{"compound": "TiGeSi", "space_group": "Fdd2, orthorhombic", "system": "(001) in-plane biaxial strain of -0.8%", "method": "PET-OMat-S (machine-learned potential)", "average volume per atom [Å³/atom]": 15.0}
{"compound": "Na2CoFeF6", "space_group": "C2/m, monoclinic", "method": "DFT (PBE)", "net magnetic moment μ [μB/atom]": 0.70}
{"compound": "cubic double perovskite Sr2CrReO6", "method": "DFT (r2SCAN)", "remark": "doubtful", "net magnetic moment μ [μB/atom]": 0.10, "experiment": "Sr2CrReO6 (Fm-3m): saturation moment per atom 0.129 μB (film, magnetometry)"}
{"compound": "GaAl2P3", "space_group": "P3m1, trigonal", "system": "(0001) in-plane biaxial strain of -0.8%", "method": "PBE0@PBE", "computed VBM–CBM gap [eV]": 2.78}
{"compound": "AgCu3Mn2F12", "space_group": "Cmmm, orthorhombic", "method": "PBE+U", "heat of formation [eV per atom]": -2.15}
{"compound": "VReS4", "system": "nanosheet, in-plane εxx = εyy = +1%", "method": "DFT (r2SCAN)", "electron band mass [m_0]": 0.53}
{"compound": "LaYAl2O6", "space_group": "P4/mmm", "method": "MACE-MPA-0+D3(BJ) (machine-learned potential)", "heat of formation [eV per atom]": -3.52}
{"compound": "ScVGa2", "space_group": "Pmmm, orthorhombic", "method": "DFT (PBEsol)", "average DOS within approximately ±0.2 eV of the Fermi level [states/eV per atom]": 0.740, "mean magnitude of the group velocity on the Fermi surface [10⁵ m/s]": 2.960}
{"compound": "B6P5N", "space_group": "Cm, monoclinic", "system": "[100]–[010] shear strain: +3%", "method": "HSE06@PBE", "computed VBM–CBM gap [eV]": 1.89}
{"compound": "La2FeAlO6", "space_group": "P4/mmm, tetragonal", "system": "at a pressure of 10 GPa", "method": "DFT (PBE)", "relative volume variation [%]": -4.618}
{"compound": "CdZnSn2O6", "space_group": "R3, rhombohedral", "system": "(0001) in-plane biaxial strain of +0.5%", "method": "DFT (PBEsol)", "average volume per atom [Å³/atom]": 12.3}
{"compound": "GaAl3O6", "space_group": "R3, rhombohedral", "system": "+4.5% uniaxial strain parallel to [0001]", "method": "PBE0@PBE", "computed VBM–CBM gap [eV]": 7.00, "experiment": "GaAl3O6 (alloy, R-3c): band gap 7.88 eV (film, XPS energy-loss onset)"}